Calculated properties

formula	space group	system	theory	remark	magnetic moment per atom [μB/atom]	measured
tetragonal TiVO4	I-4m2	pressurized to 4 GPa	LAK	-	0.2	-
cubic MnAu	Pm-3m	[001] axis strained uniaxially by +1%	GGA-PBE	-	0.0	-
monoclinic SrMn3V4O12	C2/m	-	PBE+U	-	0.2	-
hexagonal ReSTe	P-6m2	-	PBE+rVV10L	-	0.1	-
orthorhombic SrYCoO4	Cmcm	Amm2 ordering, 78% unlike pairs	r²SCAN	-	0.0	-
rhombohedral FeCo6	R-3m	under biaxial strain of +0.75% in the (0001) plane	GGA-PBEsol	-	1.7	-
cubic manganese dioxide (MnO2)	Fd-3m	-	WC	not the ground state	1.0	-
tetragonal BaMnSb2	I4/mmm	(001) plane strained biaxially by +1%, remaining dimensions unchanged	HSE	-	0.0	-
VSnS4	P3m1	spins ferromagnetic	PBE+D3(BJ)	-	0.2	-
R-phase bismuth ferrite	-	pressurized to 15 GPa	GGA-PBE	-	0.0	BiFeO3 (perovskite): saturation moment per atom = 0.01 μB (in a saturating field, 5 K, weak ferromagnetism of canted antiferromagnet, epitaxial film, SQUID magnetometry)
cubic Li12Mg16Eu	I-43m	-	PBE+U	-	0.3	-
orthorhombic FeCoPtNi	Pmmm	under biaxial strain of +2.4% in the (010) plane	r²SCAN	-	1.5	unstrained FeCoPtNi (alloy, Fm-3m): saturation moment per atom = 1.452 μB (50 K, isothermal magnetization)
tetragonal Ni2Cu	I4/mmm	-	RPBE	-	0.3	-
orthorhombic NaSrCrO3	Cmce	-	r²SCAN	-	0.5	-
cubic IrMnCoSi	F-43m	-	vdW-DF-cx	-	1.3	-
κ-carbide Fe3AlC	-	[001] axis strained uniaxially by +1.5%	GGA-PBE	-	0.6	-
cubic Cr4C3N	Pm-3m	at the lattice parameters of Nb4C3N	DFT-LDA	-	1.0	-
orthorhombic Ru7Co	Pmmm	under biaxial strain of +1.6% in the (001) plane	GGA-PBE	-	0.2	-
rhombohedral CoAgCu2	R-3m	-	rSCAN	-	0.5	-
orthorhombic IrNiCu	Fmm2	-	GGA-PBE	doubtful	0.3	-
YMoSe3	P3m1	+1.2% biaxial strain in the (0001) plane	GGA-PBE	-	0.3	-
tetragonal HfVO4	P-421m	under biaxial strain of +2% in the (001) plane	r²SCAN	-	0.2	-
monoclinic Ta7Mn6Si8	P2/m	-	GGA-PBE	-	0.0	-
triclinic BaFe2P2O8	P-1	-	revTPSS	-	0.6	-
Y2Mn2N3Cl3	P-6m2	-	HSE	-	0.7	-
trigonal Ge2VSbSe5	P3m1	-	r2SCAN+rVV10	-	0.2	-
VPt3	Pm-3m	-1.5% biaxial strain in the (111) plane	r²SCAN	-	0.3	unstrained VPt3 (Cu3Au type, Pm-3m): saturation moment per atom = 0.0253 μB (atomically ordered)
orthorhombic MnFePtCo5	Pmmm	ε = +2% along [010], all other strain components zero	GGA-PBE	-	1.8	-
Sr2TiFeO6	P4/mmm	-	GGA-PBE	-	0.3	-
trigonal CrSeTe	P3m1	-	r²SCAN	-	0.8	-
orthorhombic MnInAl	Fmmm	under biaxial strain of -2.4% in the (010) plane	GGA-PBEsol	-	0.4	-
triclinic Na4CuPdF8	P-1	under biaxial strain of -0.8% in the (100) plane	vdW-DF-cx	-	0.1	-